At the r²SCAN level, V2TaSi6 [C222] shows a volume of 13.2 Å³ per atom. According to GGA-PBEsol, MgScS2 [R-3m] has a volume of 17.2 Å³ per atom. At the SG4 level, InPtSi [F-43m] shows a volume of 18.9 Å³ per atom. According to r²SCAN, TaMg4O5 [I4/m] has a volume of 9.8 Å³ per atom. At the HSEsol level, Zn2Ni2Ge [P-3m1] shows a volume of 13.2 Å³ per atom. At the GGA-PBEsol level, SrN3I [P21/m] shows a volume of 19.8 Å³ per atom. According to MACE-MPA-0+D3(BJ) (machine-learned potential), lutetium oxyselenide (Lu2O2Se) [P-3m1] has a volume of 15.8 Å³ per atom. At the GGA-PBEsol level, iron monoboride (FeB) [Cmcm] ((001) plane strained biaxially by -1.2%) shows a volume of 7.7 Å³ per atom. Experimentally, unstrained FeB (Pnma) has a volume of 8.23 Å³/atom (300 K, diffraction). At the HSE level, Lu2BaO4 [Fd-3m] shows a volume of 16.8 Å³ per atom. At the PET-OMAD-S (machine-learned potential) level, TaCu2 [Immm] shows a volume of 13.5 Å³ per atom. According to HSEsol, Cu2NiPt [P4/mmm] has a volume of 12.0 Å³ per atom. At the r2SCAN+D3(BJ)-ATM level, In2Zn2CdO6 [R3m] shows a volume of 13.4 Å³ per atom. At the GGA-PBEsol level, indium antimonide (InSb) [Cmc2_1] shows a volume of 34.6 Å³ per atom. Experimentally, InSb (F-43m) has a volume of 33.98 Å³/atom (diffraction). According to BEEF-vdW, Rh2MgYGe2 [P-3m1] has a volume of 17.8 Å³ per atom. According to r²SCAN, Pd2Fe2Cr [Fmmm] (remark: doubtful) has a volume of 13.7 Å³ per atom. At the HSE level, ordered Hg0.75Cd0.25Se0.5Te0.5 [R3m] shows a volume of 32.3 Å³ per atom. According to r²SCAN, Zr5MoSi4 [P4/m] has a volume of 17.9 Å³ per atom. According to r²SCAN, CdPb4S3Se2 [I4mm] has a volume of 26.7 Å³ per atom. At the PET-OMat-S (machine-learned potential) level, CdBeGe2As4 [I-4] (uniaxial strain ε = +1% along [001]) shows a volume of 23.3 Å³ per atom. At the vdW-DF3-opt1 level, gray arsenic [R-3m] shows a volume of 21.4 Å³ per atom. In experiments on it, the volume is 21.53 Å³/atom (diffraction). At the PET-MAD-S 1.6 (machine-learned potential) level, AlZn2 [Cmmm] shows a volume of 14.9 Å³ per atom. At the PET-OMat-S (machine-learned potential) level, Y8Si5C [I-4] ((001) plane strained biaxially by -1.2%) shows a volume of 22.8 Å³ per atom. According to MACE-MPA-0 (machine-learned potential), Sn4AgCo2 [R-3m] has a volume of 20.0 Å³ per atom. At the MS-PBEl level, Ag3Pt [Pm-3m] (uniaxial strain ε = +3% along [111]) shows a volume of 16.6 Å³ per atom.